Br2 Se1 Sr2 (R-3m, rhombohedral) by r²SCAN+D3(BJ) => V/N 34.1 A^3/atom
CuAuAgIn2 (P3m1) by PBEsol => V/N 19.1 A^3/atom
C1 Ge2 Si5 (Cm, monoclinic) by PBEsol => V/N 18.8 A^3/atom
Fe2 Ni5 Pt1 (Pbam, orthorhombic) by EAM (force field) => V/N 11.3 A^3/atom
S1 Zn1 (Cm, monoclinic) by SevenNet-l3i5 (machine-learned potential) => V/N 20.3 A^3/atom [expt.: S1 Zn1 (10-layer polytype, P63mc): volume = 19.76 Å³/atom (diffraction)]
Sb4Se4TeS (C2/m) by PET-MAD-S 1.6+D3(BJ) (machine-learned potential) => V/N 27.5 A^3/atom
Ba1 Cl2 Eu1 H2 (Imma, orthorhombic) by PET-OMat-S (machine-learned potential) => V/N 21.5 A^3/atom
Co2Pt2NiAl5 (Amm2) by r2SCAN => V/N 12.8 A^3/atom
C1 Sc1 Y2 (C2/c, monoclinic) by r²SCAN+SOC => V/N 23.6 A^3/atom
Ag3 Sc1 Zn8 (P3m1, trigonal) by HSE03 => V/N 16.1 A^3/atom
ZrTi5NbBi (Amm2) by r2SCAN => V/N 18.8 A^3/atom
Pt4 W1 (I4/m, tetragonal) by PBEsol => V/N 15.0 A^3/atom
InGa3Al4Sb7As (P1) by r2SCAN => V/N 29.1 A^3/atom
ordered CdSn0.5Ge0.5PAs (C2, monoclinic) by HSE06 => V/N 25.4 A^3/atom
Nb1 Ta1 Zr1 (Cm, monoclinic) by r2SCAN => V/N 19.5 A^3/atom
PbSnSe2 (Cmmm) by PBEsol => V/N 27.3 A^3/atom